{"compound": "rhombohedral La3FeBi", "space_group": "No. 160", "system": "+1% biaxial strain parallel to (0001)", "method": "HSE06 hybrid DFT", "lowest q = 0 optical phonon frequency ν_opt (minus sign if imaginary) [cm⁻¹]": -84.35}
{"compound": "monoclinic YInGaAlAs4", "space_group": "No. 6", "method": "r2SCAN meta-GGA", "remark": "without LO-TO splitting", "highest-frequency Γ mode without LO–TO splitting [cm⁻¹]": 349}
{"compound": "cubic Sr2AlFeO6", "space_group": "No. 225", "method": "HSE06 hybrid DFT", "remark": "not the ground state; doubtful: the cell and its end members may not have kept one structure", "excess enthalpy over a mechanical mixture of Pm-3m SrFeO3 and Pm-3m SrAlO3 [meV/atom]": -44.94}
{"compound": "orthorhombic WVC2", "space_group": "No. 38", "method": "WC", "D(E) averaged from about 0.2 eV below to about 0.2 eV above E_F [states/eV per atom]": 0.734}
{"compound": "monoclinic In2Br4ICl", "space_group": "No. 8", "system": "at the lattice parameters of Sc2Br4ICl", "method": "MACE-MPA-0+D3(BJ) (machine-learned potential)", "remark": "without LO-TO splitting", "highest-frequency Γ mode without LO–TO splitting [cm⁻¹]": 237}
{"compound": "tetragonal Ti4ZrN4", "space_group": "No. 87", "system": "at the lattice parameters of Hf4ZrN4", "method": "DFT (PBEsol)", "D(E) averaged from about 0.2 eV below to about 0.2 eV above E_F [states/eV per atom]": 0.565}
{"compound": "orthorhombic YSn", "space_group": "No. 63", "method": "OFR2", "average volume per atom [Å3/atom]": 27}
{"compound": "monoclinic seleninyl fluoride (SeOF2)", "space_group": "No. 11", "method": "vdW-DF3-opt1", "average volume per atom [Å3/atom]": 15, "measured": "SeOF2 (Pca21): volume = 16.44 Å³/atom (diffraction)"}
{"compound": "CsAgTe", "space_group": "P63/mmc", "method": "DFT (PBEsol)", "lowest q = 0 optical phonon frequency ν_opt (minus sign if imaginary) [cm⁻¹]": 34.31}
{"compound": "WNi3Ga2", "space_group": "P4/mmm", "method": "PET-OMat-S (machine-learned potential)", "average volume per atom [Å3/atom]": 13}
{"compound": "SrZnO2", "space_group": "R-3m", "system": "+2% biaxial strain in the (10-10) plane", "method": "PBEsol+U", "remark": "without LO-TO splitting", "highest-frequency Γ mode without LO–TO splitting [cm⁻¹]": 731}
{"compound": "trigonal Cd3HgSTe3", "space_group": "No. 156", "method": "HISS+SOC", "average volume per atom [Å3/atom]": 32}
{"compound": "SrPt2ZnMg", "space_group": "I-4m2", "method": "PET-OMAD-S (machine-learned potential)", "remark": "without LO-TO splitting", "highest-frequency Γ mode without LO–TO splitting [cm⁻¹]": 290}
{"compound": "tetragonal Sc4HfCu", "space_group": "No. 123", "method": "WC", "average volume per atom [Å3/atom]": 21}
{"compound": "cubic Mn3Ir", "space_group": "No. 221", "method": "HSE06 hybrid DFT", "D(E) averaged from about 0.2 eV below to about 0.2 eV above E_F [states/eV per atom]": 0.470, "spin polarization near the Fermi level [%]": 10.82, "maximum local spin moment [Bohr magnetons]": 3.643, "measured": "Mn3Ir (phase not stated): ordered moment = 2.6 μB (for Mn)"}
{"compound": "hexagonal zirconium disulfide (ZrS2)", "space_group": "No. 186", "system": "-3% biaxial strain parallel to (0001)", "method": "HSE06+D3", "remark": "without LO-TO splitting", "highest-frequency Γ mode without LO–TO splitting [cm⁻¹]": 386, "measured": "unstrained ZrS2 (1T trigonal, P-3m1): highest zone-centre phonon = 334 cm⁻¹ (300 K, micro-Raman spectroscopy)"}
{"compound": "monoclinic SnSi7", "space_group": "No. 8", "system": "-1.6% biaxial strain parallel to (001)", "method": "HSE06 hybrid DFT", "longest center-to-vertex distance in the Sn coordination polyhedron [Å]": 2.552, "strain component in the direction normal to (001) [%]": 1.020}
{"compound": "triclinic Ti4CoIrAl4", "space_group": "No. 2", "method": "SevenNet-l3i5 (machine-learned potential)", "Hill-averaged shear modulus G_H [GPa]": 39.47, "isotropic Young's modulus in the Voigt–Reuss–Hill (VRH) scheme [GPa]": 108.3, "ω_max(Γ) of the simulation cell [cm⁻¹]": 402.6, "excess enthalpy over a mechanical mixture of C2/m Ti2CoAl2 and C2/m Ti2IrAl2 [meV/atom]": 6.317, "Voigt-Reuss-Hill Poisson ratio ν_VRH": 0.372, "polycrystalline P-wave velocity [km/s]": 5.619}
{"compound": "LiAgAl2Se4", "space_group": "I-42m", "method": "DFT (PBEsol)", "conduction-band effective mass [m_0]": 0.19}
{"compound": "tetragonal Mg2Cd2ZnTe5", "space_group": "No. 119", "method": "MVS", "conduction-band effective mass [m_0]": 0.21}
{"compound": "Zr6ScGa2C3", "space_group": "C2/m", "method": "r2SCAN meta-GGA", "average volume per atom [Å3/atom]": 17}
{"compound": "hexagonal KInGe", "space_group": "No. 187", "method": "HSE06 hybrid DFT", "remark": "doubtful: it includes the strain energy of another functional's geometry", "E_f [eV per atom]": -0.1}
{"compound": "rhombohedral MgBi2HfO6", "space_group": "No. 146", "method": "DFT-LDA", "mean electronic dielectric constant ε_∞": 5.598, "static refractive index n(0) averaged over directions": 2.366, "birefringence Δn (n_e − n_o)": -0.072}
{"compound": "YCo2P2", "space_group": "I4/mmm", "method": "r2SCAN meta-GGA", "lowest q = 0 optical phonon frequency ν_opt (minus sign if imaginary) [cm⁻¹]": 164.8}